1. face-centered cubic iridium: LDA DOS within ~0.4 eV of EF 0.899 states/eV per atom
2. HfTiH4 (P4/mmm): TPSS DOS within ~0.4 eV of EF 0.298 states/eV per atom
3. platinum (No. 225): r2SCAN (remark: doubtful: the average over energy may be far from the value at the Fermi level itself, and can even change the other way) DOS within ~0.4 eV of EF 1.464 states/eV per atom
4. AlB2-type scandium diboride: PBEsol DOS within ~0.4 eV of EF 0.289 states/eV per atom, Voigt–Reuss–Hill shear modulus 202.0 GPa, Young's modulus E in the Hill approximation 453.6 GPa, single-crystal elastic constant C11 510.8 GPa, single-crystal elastic constant C12 51.39 GPa, single-crystal elastic constant C13 77.82 GPa [experiment: Young's modulus = 480 GPa (experiment quoted from Levchenko et al.)]
5. TiSb2 (I4/mcm): PBEsol DOS within ~0.4 eV of EF 0.410 states/eV per atom
6. Si4Ge3C (P-43m): r2SCAN DOS within ~0.4 eV of EF 0.054 states/eV per atom, mixing enthalpy with respect to F-43m SiC and F-43m SiGe 284.8 meV atom⁻¹
7. NbTiC2 (No. 123): PBE DOS within ~0.4 eV of EF 0.322 states/eV per atom, mixing enthalpy with respect to Fm-3m TiC and Fm-3m NbC -31.91 meV atom⁻¹
8. body-centered cubic gold: PBEsol DOS within ~0.4 eV of EF 0.278 states/eV per atom, single-crystal elastic constant C11 166.5 GPa, single-crystal elastic constant C12 176.6 GPa, single-crystal elastic constant C44 71.42 GPa, highest Γ-point phonon frequency of the simulation cell 138.4 cm⁻¹
9. face-centered cubic palladium: PBEsol (remark: doubtful) DOS within ~0.4 eV of EF 1.618 states/eV per atom
10. Pt2TeS (No. 69): PBEsol (remark: doubtful) DOS within ~0.4 eV of EF 0.223 states/eV per atom
11. pyrite-type gold diantimonide: LDA DOS within ~0.4 eV of EF 0.405 states/eV per atom
12. elemental lithium (No. 225): AM05 DOS within ~0.4 eV of EF 0.493 states/eV per atom
13. B2 RhAl (Pm-3m): PW91 (remark: doubtful) DOS within ~0.4 eV of EF 0.290 states/eV per atom
14. Na (P63/mmc): WC DOS within ~0.4 eV of EF 0.460 states/eV per atom
15. YOs2 (P63/mmc), on the lattice of ZrOs2: PBE DOS within ~0.4 eV of EF 0.887 states/eV per atom
16. L12 Au3Pt: PBEsol (remark: doubtful) DOS within ~0.4 eV of EF 0.439 states/eV per atom
17. Al3RuNi2 (No. 164): PBEsol DOS within ~0.4 eV of EF 0.500 states/eV per atom, highest Γ-point phonon frequency of the simulation cell 370.5 cm⁻¹, mixing enthalpy with respect to Pm-3m RuAl and Pm-3m NiAl 3.001 meV atom⁻¹
18. simple cubic elemental bismuth (No. 221): PBE (remark: doubtful) DOS within ~0.4 eV of EF 0.635 states/eV per atom, relative energy E_rel (reference: R-3m structure) 53.45 meV atom⁻¹
19. L12 Cu3Al: PBE+D3 DOS within ~0.4 eV of EF 0.297 states/eV per atom, ΔH_mix from the Fm-3m end members Cu and Al -209.6 meV atom⁻¹
20. rock-salt YSb (Fm-3m): PBEsol DOS within ~0.4 eV of EF 0.167 states/eV per atom, Voigt–Reuss–Hill shear modulus 37.13 GPa, Young's modulus E in the Hill approximation 93.62 GPa, single-crystal elastic constant C11 160.9 GPa, single-crystal elastic constant C12 17.44 GPa, single-crystal elastic constant C44 23.11 GPa
21. gray antimony (Sb): RPBE (remark: doubtful) DOS within ~0.4 eV of EF 0.158 states/eV per atom